First-principles data

We ran rev-vdW-DF2 on Sn2OF2 in C2/m (+1% biaxial strain in the (001) plane, other dimensions held) (remark: doubtful: the k-points may have missed a band edge, or a crossing of bands) and found that its hole mass (harmonic mean over directions) is 1.078 m_e.
We ran PET-OMAD-S (machine-learned potential) on orthorhombic NaLiC<sub>2</sub> in Imm2 (+3% equibiaxial strain in (010)) and found that its lowest optical phonon at the zone centre (negative if imaginary) is 153.2 cm⁻¹.
When tetragonal lanthanum copper oxysulfide in P4/nmm (+1.5% strain applied along the [110] axis) is calculated with PET-MAD-S 1.6 (machine-learned potential), the energy relative to the unstrained cell is 1.336 meV/atom and the uniaxial stress, positive in tension is 1.681 GPa.
When orthorhombic Co<sub>3</sub>PdB<sub>2</sub> in Fmm2 (collinear AFM, moments changing sign from one (100) plane to the next) is calculated with RPBE (remark: doubtful: it includes the strain energy of another functional's geometry), the energy relative to the ferromagnetic start is 58.90 meV per Co atom.
When tetragonal diplatinum silicide (+2.4% equibiaxial strain in (110)) is calculated with PBEsol, the strain normal to the (110) plane is -1.307 %.
We ran PBEsol on InAgS in Pmmm (at 15 GPa) and found that its volume is 20 Å³/atom.
When LaTaO4 in Cmc21 is calculated with PBE, the lattice constant a is 3.972 Å, the lattice constant b is 14.99 Å, the lattice constant c is 5.665 Å, the density is 7.557 g/cm³, the mean distance to the nearest neighbour is 2.040 Å and the shortest distance from O to its first shell of neighbours is 1.926 Å. Experimentally, it has a = 3.935, b = 14.757, c = 5.633 Å (diffraction, on the paper's own axes).
We ran GW (G₀W₀@PBE) on B2NP in P-6m2 and found that its calculated smallest direct gap is 0.895 eV.
When Sr₂HfRuO₆ in I4/m, #87 (+1% biaxial strain in the (100) plane) is calculated with PBE, the magnetic moment is 0.2 μB/atom.
When monoclinic Cd<sub>2</sub>ZnSSe<sub>2</sub> in Cm is calculated with SevenNet-0 (machine-learned potential), the volume is 26 Å³/atom.
When orthorhombic SnSi in I2<sub>1</sub>2<sub>1</sub>2<sub>1</sub> is calculated with PBE, the volume is 28 Å³/atom.
We ran PBE+U on a sheet of TiNI (+4% uniaxial strain along a shortest lattice vector) and found that its electron affinity is 5.1 eV.
When trigonal Al<sub>2</sub>InGa<sub>3</sub>As<sub>6</sub> in P31m (+1.6% equibiaxial strain in (0001)) is calculated with PBEsol (remark: without LO-TO splitting), the highest zone-center phonon is 347 cm-1.
When tetragonal Sr<sub>2</sub>CoAu<sub>2</sub>O<sub>6</sub> in I4/mmm is calculated with r2SCAN, the largest spin moment on one atom is 2.350 μB.
We ran r2SCAN on rhombohedral SnSi<sub>6</sub>C<sub>7</sub> in R3m and found that its electron effective mass is 0.39 m_e.
When trigonal Co<sub>3</sub>Cu<sub>4</sub>Al in P3m1 is calculated with EAM (force field), the elastic constant C44 is 30.80 GPa.
When hexagonal Al<sub>2</sub>InGaO<sub>6</sub> in P-6m2 (6 GPa) is calculated with LDA (remark: doubtful), the hole mass (harmonic mean over directions) is 1.671 m_e.
We ran PBE on hexagonal molybdenum monocarbide in P6<sub>3</sub>/mmc (10 GPa) and found that its density is 8.792 g/cm³, its mean distance to the nearest neighbour is 2.186 Å and its mean distance from the C site to its 6 nearest neighbours is 2.186 Å. In the lab, MoC (phase not stated) at ambient pressure shows a density of 8.48 g/cm³ (pycnometry).
We ran PBE+D3(BJ) on monoclinic Al<sub>6</sub>Te<sub>2</sub>Se<sub>3</sub>S in Cm (remark: doubtful) and found that its electron effective mass is 0.42 m_e.
We ran PBEsol on orthorhombic VW in Cmmm (+2% equibiaxial strain in (001)) and found that its lattice constant a is 3.131 Å, its lattice constant b is 4.493 Å, its lattice constant c is 4.175 Å, its density is 13.28 g/cm³, its mean distance to the nearest neighbour is 2.609 Å and its shortest distance from W to its first shell of neighbours is 2.609 Å.
When orthorhombic barium titanate in Amm2 is calculated with LDA (remark: doubtful: it includes the strain energy of another functional's geometry), the energy relative to the P4mm structure is -0.14 meV/atom.
When rock-salt scandium nitride is calculated with PBEsol, the longitudinal speed of sound in a polycrystal is 9.964 km/s, the transverse speed of sound in a polycrystal is 6.156 km/s and the elastic Debye temperature is 903.9 K. Measurements on it find a Debye temperature of 721 K.
We ran AM05 on wurtzite InSb in P63mc (+1% biaxial strain in the (0001) plane) and found that its lowest optical phonon at the zone centre (negative if imaginary) is 32.28 cm⁻¹.
We ran LAK on YScO3 in P63/mmc (+3% biaxial strain in the (0001) plane) and found that its volume is 14 Å³/atom.